formula; symmetry; case; theory; remark; V/N [Å³ per atom]; observed
MnFe2CoNi8; P4/mmm; -4.5% axial strain in the [001] direction; PET-OMat-S (machine-learned potential); -; 11.0; -
InAlN2; P3m1; biaxial ε_∥ = -0.75%, (0001) plane; r²SCAN+rVV10; -; 12.7; -
Ru3Co; Imm2; +3% axial strain in the [010] direction; GGA-PBEsol; -; 12.8; -
Cs2HgF4; I4/mmm; biaxial ε_∥ = +3%, (001) plane; PBE+D3(BJ); -; 23.4; -
simple cubic elemental bismuth; -; -; GGA-PBE; -; 35.1; Bi (R-3m): volume = 35.38 Å³/atom (diffraction)
Ti5CN4; Immm; -0.8% axial strain in the [001] direction; GFN1-xTB (tight binding); -; 9.3; -
spinel zinc aluminum sulfide; -; -; GGA-PBE; -; 18.3; volume = 17.88 Å³/atom (diffraction)
Pb3Nb2SnO9; Cm; -; GGA-PBEsol; -; 14.7; -
MgGeO2; C2/m; at 20 gigapascals; rev-vdW-DF2; -; 10.2; -
fluorite-type cobalt disilicide; Fm-3m; biaxial ε_∥ = +1%, (001) plane; PW91; -; 13.1; unstrained CoSi2 (Fm-3m): volume = 12.87 Å³/atom (diffraction)
Ba2TiZrO6; P4/mmm; +1% axial strain in the [100] direction; PET-OMAD-S (machine-learned potential); -; 13.6; -
HfZr2SiN2; Amm2; -; GGA-PBEsol; -; 16.6; -
FeCoPtNi; Pmmm; -1.2% biaxial strain in the (010) plane; GGA-PBEsol; -; 11.8; -
hexagonal cadmium(II) telluride; -; -; GGA-PBE; -; 36.8; CdTe (F-43m): volume = 34.01 Å³/atom (diffraction)
Eu3CdNb2O9; P-3m1; -; PBE+U; -; 14.7; -
WCoGe; P-62m; biaxial ε_∥ = -3%, (10-10) plane; PET-OMat-S (machine-learned potential); -; 13.1; -
Cd4SnSiO8; I-4; +0.75% axial strain in the [001] direction; GGA-PBEsol; -; 14.5; -
Hf3Cu4Ge2; P-62m; +2.4% axial strain in the [11-20] direction; GGA-PBE; -; 15.9; -
rhombohedral antimony(III) iodide; -; biaxial ε_∥ = -0.5%, (0001) plane; PET-OMat-S+D3(BJ) (machine-learned potential); -; 40.1; unstrained SbI3 (R-3): volume = 42.20 Å³/atom (diffraction)
Al3P2As; Imm2; biaxial ε_∥ = +2.4%, (001) plane; LDA; -; 21.3; -
TaSnPt2Te8; P2/m; +1.5% biaxial strain in the (001) plane; r²SCAN+D3(BJ); -; 28.4; -
K3PCl6; Fm-3m; -; r²SCAN; -; 29.9; -
In4SbAs3; Cmmm; -; GGA-PBE; -; 25.1; -
TaZrSi2; R-3m; -; PW91; -; 18.3; -
NiAs-type SnCu; P63/mmc; +2.25% uniaxial strain along [0001]; PET-OMAD-S (machine-learned potential); -; 18.4; unstrained SnCu (P63/mmc): volume = 19.33 Å³/atom (diffraction)
B1 hafnium(III) nitride; -; -; GGA-PBEsol; -; 11.4; volume = 11.53 Å³/atom (diffraction)
In2PAs; F-43m; -; GFN1-xTB (tight binding); -; 27.2; -
B2 MgAg; Pm-3m; -; r²SCAN; -; 18.0; volume = 18.00 Å³/atom (diffraction)
WMo3Se8; P-6m2; +0.5% biaxial strain in the (0001) plane; GFN1-xTB (tight binding); doubtful: it relaxed to a cell whose proportions differ from the given one's by over 8%; 19.9; -
MgZn4O5; R3m; biaxial ε_∥ = +1.5%, (0001) plane; rigid-ion Morse (force field); -; 11.9; -
zinc silicon diarsenide; R3m; -; MACE-MPA-0 (machine-learned potential); -; 22.7; -
zirconium(IV) oxide; Pca21; biaxial ε_∥ = -1%, (001) plane; LDA; -; 10.8; unstrained ZrO2 (Pca21): volume = 11.28 Å³/atom (diffraction)